- Ga2HgSe4 [P-42m, #111]: mBEEF volume 26 Å³ per atom
- TaSiAs [P4/nmm]: r2SCAN meta-GGA volume 16 Å³ per atom [measured: volume 16.03 Å³/atom (diffraction)]
- SrBaSb2O4Cl2 [Amm2, #38]: HISS+SOC volume 20 Å³ per atom
- Fr3AtI2Br3Cl3 [Cm]: DFT (PBEsol) volume 38 Å³ per atom
- InGeTe2 [R-3m, #166], -1.5% biaxial strain in the (0001) plane: PET-OMAD-S (machine-learned potential) volume 27 Å³ per atom
- ZrTe [P4/nmm, #129]: vdW-DF3-opt1 volume 25 Å³ per atom [measured: ZrTe (P-6m2): volume 23.63 Å³/atom (diffraction)]
- Ti5Al [P-6m2, #187], at 10 GPa: EAM (force field) volume 16 Å³ per atom
- InCu2PSe4 [I-42m]: r2SCAN meta-GGA volume 24 Å³ per atom
- NiRh2W [I4/mmm, #139]: OFR2 volume 13 Å³ per atom
- BiTeF [P6_3mc, #186], +2% biaxial strain in the (0001) plane: PET-MAD-S 1.6 (machine-learned potential) volume 28 Å³ per atom
- ordered Mg0.5Hg0.5Se [Pmn2_1, #31]: LDA+SOC volume 26 Å³ per atom
- Bi2CsF7 [Cmmm, #65], -0.75% uniaxial strain along [001]: optB88-vdW volume 20 Å³ per atom
- RhIr2V [P4/mmm, #123], +1% biaxial strain in the (110) plane: r2SCAN meta-GGA volume 14 Å³ per atom
- SnSi2Ge3 [I-4m2], +1% uniaxial strain along [001]: r2SCAN-L volume 24 Å³ per atom
- MoV5 [P-3m1, #164]: HISS (remark: doubtful: it relaxed to a cell whose proportions differ from the given one's by over 8%) volume 13 Å³ per atom
- SnAgRh2 [Fm-3m, #225]: SCAN volume 16 Å³ per atom